formula, symmetry, case, method, remark, result, measured
theta-Al2Cu, I4/mcm, "(100) surface, 5.9 Å film", DFT (LDA), -, work function Φ 4.72 eV, -
(100)-oriented SiO2 surface, Pna21, film 10.2 angstroms in thickness, DFT-r2SCAN, doubtful: it includes the strain energy of another functional's geometry, surface energy 2.18 J/m², SiO2 (amorphous): mean surface energy 0.26 J/m² (siloxane (Si-O-Si) surface)
(110)-oriented ThSiO4 surface, I41/amd, film 5.0 angstroms in thickness, r²SCAN+D3(BJ)-ATM, -, CBM depth below vacuum 2.69 eV, -
Au4Cu intermetallic, C2/m, "(001) face, film 11.7 angstroms in thickness", DFT-PBE, -, calculated band-gap energy 0.00 eV, -
zirconium tungsten telluride ZrWTe8, P422, -, DFT-PBE, -, DOS within ~0.2 eV of EF 0.305 states/eV per atom; isotropic shear modulus μ (Hill approximation) 20.45 GPa; VRH-averaged elastic modulus E 50.64 GPa; elastic tensor component C11 73.88 GPa; elastic tensor component C12 14.17 GPa; elastic tensor component C13 9.70 GPa, -
Pd3CuSn4 intermetallic, P-3m1, "(10-10) face, film 7.1 angstroms in thickness", r²SCAN+D3(BJ)-ATM, doubtful, DOS within ~0.2 eV of EF 0.444 states/eV per atom, -
cadmium zinc tin oxide CdZnSnO4, Imma, -, DFT-PBEsol, -, a 6.171 Å; length of lattice vector b 6.414 Å; cell parameter along the c axis 9.070 Å; volumetric mass density 6.670 g/cm^3; average nearest-neighbor distance ⟨dNN⟩ 2.055 Å; mean bond length at the Cd site for 6-fold coordination 2.276 Å, -
barium magnesium manganese oxide BaMgMnO3, C2, "gallium dopant on a magnesium site, substitution level 1/6", DFT-r2SCAN, doubtful, total spin magnetic moment of the cell 0.037 μ_B; largest single-site spin moment (m_max) 4.374 μ_B, -
(11-20)-oriented Al2NP surface, P3m1, film 7.0 angstroms in thickness, revPBE+D3(BJ), -, CBM depth below vacuum 3.76 eV, -
RuOCl2, -, "iron dopant on a ruthenium site in a sheet, in-plane strain εxx = εyy = -1%, 25% Fe", LDA+U, -, total spin magnetic moment of the cell 3.792 μ_B; largest single-site spin moment (m_max) 3.868 μ_B, -
ordered GaSe0.75S0.25, P3m1, "zinc dopant on a gallium site (site 1 of 4), substitution level 1/16", DFT (LDA), doubtful: it includes the strain energy of another functional's geometry, ΔE_sub 0.71 eV, -
epsilon-Ag3Sn, -, -, DFT-PBEsol, -, a 4.787 Å; length of lattice vector b 5.924 Å; cell parameter along the c axis 5.123 Å; volumetric mass density 10.11 g/cm^3; average nearest-neighbor distance ⟨dNN⟩ 2.918 Å; minimum nearest-neighbour distance 2.909 Å, "a = 4.78, b = 5.968, c = 5.184 Å (diffraction, on the paper's own axes), density 9.93 g/cm³ (Cu3Ti type (oP8))"